DFT results

niobium selenide (NbSe₂), 2D slab by rev-vdW-DF2 => heat of formation -0.77 eV per atom
trigonal CuGeO₂ (P3m1) by MS2 (remark: doubtful: it includes the strain energy of another functional's geometry) => heat of formation -0.57 eV per atom
cubic Nb₃Sn by MACE-MPA-0 (machine-learned potential) => heat of formation -0.20 eV per atom [experiment: NbSn0.3333 (alloy, Pm-3n): formation enthalpy -21.59 kJ/mol (298 K, Knudsen effusion mass spectrometry at high temperature)]
Fe2PdPtNi4 (Pmm2), 1 + 1 superlattice by LAK (remark: doubtful: it includes the strain energy of another functional's geometry) => heat of formation -0.13 eV per atom
tetragonal sodium silver selenide (NaAgSe) (P4/nmm) by SevenNet-0 (machine-learned potential) => heat of formation -0.63 eV per atom
monoclinic Na-Zn-Al compound Na₆ZnAl₂ (C2/m) by DFT-r2SCAN (remark: doubtful: it includes the strain energy of another functional's geometry) => heat of formation 0.09 eV per atom
SSeZr, 2D slab by PBE+D3(BJ) => heat of formation -1.42 eV per atom
tetragonal BaO₆SnSrTa (P4/mmm), 2/2 SL by MACE-MPA-0 (machine-learned potential) => heat of formation -2.69 eV per atom
rhombohedral mercury hafnium oxide (HgHfO₃) (R3̄c) by MACE-MPA-0 (machine-learned potential) => heat of formation -2.34 eV per atom
orthorhombic AsNb₂P (Pmn2₁), 2/2 SL by DFT-PBEsol => heat of formation -0.93 eV per atom
Ga2ScAlAs4 (Pm), 1 + 1 superlattice by DFT (LDA) (remark: doubtful: it includes the strain energy of another functional's geometry) => heat of formation -0.39 eV per atom
ScSbSe2Te, sheet by DFT (LDA) (remark: doubtful: it includes the strain energy of another functional's geometry) => heat of formation -0.75 eV per atom
tetragonal As₂Ga₃Sb (I4̄m2) by WC (remark: doubtful: it includes the strain energy of another functional's geometry) => heat of formation -0.21 eV per atom
molybdenum sulfide (MoS₂), 2D slab by MACE-MPA-0+D3(BJ) (machine-learned potential) => heat of formation -0.89 eV per atom
tetragonal titanium tin selenide (TiSnSe₄) (I4̄), 1/1 SL by DFT-PBEsol => heat of formation -0.53 eV per atom
monoclinic tantalum niobium molybdenum arsenide (TaNbMo₂As₄) (Pm), 1/1 SL by PET-MAD-S 1.6 (machine-learned potential) => heat of formation -0.46 eV per atom